Computed values

orthorhombic AlTeI [Pnma, no. 62] was studied in r²SCAN+rVV10, where its shear elastic modulus equals 11 GPa and its Young modulus equals 28 GPa.
monoclinic Ag11V12O36 [C2, no. 5] was studied in r2SCAN meta-GGA, where its shear elastic modulus equals 10 GPa and its Young modulus equals 28 GPa.
Within r2SCAN meta-GGA, tetragonal Ti3Os2Cd2 [I4/mmm, no. 139] is found to have a shear elastic modulus of 72 GPa and a Young modulus of 185 GPa.
cubic V3Ni2Si [Fd-3m, no. 227] was studied in DFT (PBEsol), where its shear elastic modulus equals 47 GPa and its Young modulus equals 132 GPa.
Within r2SCAN meta-GGA, Zn5Ga10Ge5As6P14 [P1] is found to have a shear elastic modulus of 53 GPa and a Young modulus of 131 GPa.
monoclinic GaVO4 [C2/m, no. 12] was studied in r2SCAN meta-GGA, where its shear elastic modulus equals 64 GPa and its Young modulus equals 170 GPa.
Ag2GaAlO4 [P-3m1] was studied in r2SCAN meta-GGA, where its shear elastic modulus equals 55 GPa and its Young modulus equals 148 GPa.
Within r²SCAN+U, CaFe2Sb2(PO4)5(SO4) [P1] is found to have a shear elastic modulus of 43 GPa and a Young modulus of 105 GPa.
Ag4Bi2O5 [Pnna] was studied in r2SCAN meta-GGA, where its shear elastic modulus equals 18 GPa and its Young modulus equals 48 GPa.
Within r²SCAN+rVV10, trigonal CsHf11Bi3 [P-3m1, no. 164] is found to have a shear elastic modulus of 14 GPa and a Young modulus of 38 GPa.
R-Nb2O5 was studied in r2SCAN meta-GGA, where its shear elastic modulus equals 55 GPa and its Young modulus equals 148 GPa. Measurements on Nb2O5 (P2/m) find a shear modulus of 58.5 GPa (polycrystal, 295 K, sonic resonance). Measurements on Nb2O5 (phase not stated) find a Young's modulus of 171 GPa (ceramic, 298 K, extrapolated to zero porosity).
Within r²SCAN+rVV10, rhombohedral CsY3S4 [R-3m, no. 166] is found to have a shear elastic modulus of 36 GPa and a Young modulus of 92 GPa.
Within r2SCAN meta-GGA, Ca2OSe [Pmmn] is found to have a shear elastic modulus of 39 GPa and a Young modulus of 98 GPa.
Within r²SCAN+rVV10, tetragonal Ta2Se [P4/nmm, no. 129] is found to have a shear elastic modulus of 48 GPa and a Young modulus of 123 GPa.
rhombohedral Ti26Ta3Nb3N32 [R3m, no. 160] was studied in r2SCAN meta-GGA, where its shear elastic modulus equals 189 GPa and its Young modulus equals 468 GPa.
cubic TmCu4Cd [F-43m, no. 216] was studied in r2SCAN meta-GGA, where its shear elastic modulus equals 57 GPa and its Young modulus equals 147 GPa.
monoclinic Al2TaV3O13 [C2/m, no. 12] was studied in r2SCAN meta-GGA, where its shear elastic modulus equals 65 GPa and its Young modulus equals 166 GPa.
Within r²SCAN+rVV10, cubic Sr3PbSe4 [Pm-3m, no. 221] is found to have a shear elastic modulus of 29 GPa and a Young modulus of 73 GPa.
hexagonal RbHf2W3N6 [P-6m2, no. 187] was studied in r2SCAN meta-GGA, where its shear elastic modulus equals 109 GPa and its Young modulus equals 285 GPa.
BaY5Sb2Te4 [P4/mmm] was studied in r2SCAN meta-GGA, where its shear elastic modulus equals 32 GPa and its Young modulus equals 80 GPa.
Li3Sr4CuAs4 [P63/mmc] was studied in r²SCAN+rVV10, where its shear elastic modulus equals 40 GPa and its Young modulus equals 94 GPa.
Within r2SCAN meta-GGA, monoclinic Cs3BaSrBiO6 [C2, no. 5] is found to have a shear elastic modulus of 27 GPa and a Young modulus of 69 GPa.
trigonal SbSI [P-3m1, no. 164] was studied in r²SCAN+D4, where its shear elastic modulus equals 11 GPa and its Young modulus equals 28 GPa.
Within r2SCAN meta-GGA, NiRhBi4 [P2/m] is found to have a shear elastic modulus of 33 GPa and a Young modulus of 87 GPa.